Simulation summary

Mo3Pd13 (No. 38), neutral antisite palladium on the molybdenum sublattice (Pd_Mo) (next to 1 Mo and 11 Pd), 32-atom cell by r2SCAN => average outward displacement of the defect's nearest neighbors 0.032 angstrom, displacement d_max of the most displaced host atom 0.053 angstrom
Ca2Ni2GaC (100) surface (No. 71), 6.0 Å film by r²SCAN+rVV10 => E_surf 1.57 J/m²
TiCuAl5 (No. 8) by SevenNet-0 (machine-learned potential) => V/N 15.7 Å³ per atom
BaIrSnGe (P4/nmm) by r²SCAN+D3(BJ) => V/N 26.6 Å³ per atom
C7NH3S (No. 1) by r²SCAN+rVV10 (remark: doubtful: it includes the strain energy of another functional's geometry) => ΔEf 0.02 eV atom⁻¹
LiO3 (No. 44) by PET-MAD-S 1.6 (machine-learned potential) => V/N 9.4 Å³ per atom; vs experiment: volume = 9.78 Å³/atom (diffraction)
La3Pt2Ge4 (010) surface (No. 12), 4.3 Å film by r2SCAN => electron work function 3.91 eV
ZrTiN (No. 12) by vdW-DF3-opt2 => density of electronic states g(E) within roughly 0.4 eV on either side of the Fermi level 0.774 states/eV per atom